First-principles data

- BaPdSb2 in Cmcm: PET-MAD-S 1.6 (machine-learned potential) formation enthalpy -0.9 eV/atom
- Mn2RhIn in F-43m, cubic: PET-OMat-S (machine-learned potential) (remark: not the ground state) formation enthalpy -0.1 eV/atom
- InTaF6 in R-3, rhombohedral: r2SCAN meta-GGA formation enthalpy -3.1 eV/atom
- ScZrZn in P4/nmm: mBEEF (remark: doubtful: the cell isn't fully relaxed) formation enthalpy -0.2 eV/atom
- SnCdSe2 in P-4m2, tetragonal: r2SCAN meta-GGA formation enthalpy -0.4 eV/atom
- Cd4Zn4S7Se in P3m1, trigonal: DFT (PBEsol) formation enthalpy -0.7 eV/atom
- Sr3SiO in Imma, orthorhombic: DFT-LDA formation enthalpy -1.7 eV/atom
- MgHf2O5 in Cmcm: rSCAN (remark: doubtful: it includes the strain energy of another functional's geometry) formation enthalpy -3.7 eV/atom
- wulfenite (PbMoO4) in I41/a: DFT (PBEsol) formation enthalpy -1.9 eV/atom; vs experiment: formation enthalpy = -1052 kJ/mol (solution calorimetry)
- IrPt in R-3m, rhombohedral: RPA@r²SCAN formation enthalpy 0.1 eV/atom
- WPt2Al in P4/mmm, tetragonal: TM formation enthalpy -0.5 eV/atom
- LaGa6 in P4/mmm, tetragonal: DFT (PBEsol) formation enthalpy -0.4 eV/atom
- ScAgCr2O8 in I-4m2, tetragonal: HSE06 hybrid DFT formation enthalpy -1.7 eV/atom
- HgZn3S2Te2 in P3m1, trigonal: MACE-MPA-0 (machine-learned potential) formation enthalpy -0.4 eV/atom
- GaAl3As4 in P-3m1, trigonal: r2SCAN meta-GGA formation enthalpy -0.2 eV/atom
- MgGa2Se3Te in P1, triclinic: SevenNet-0+D3(BJ) (machine-learned potential) formation enthalpy -0.7 eV/atom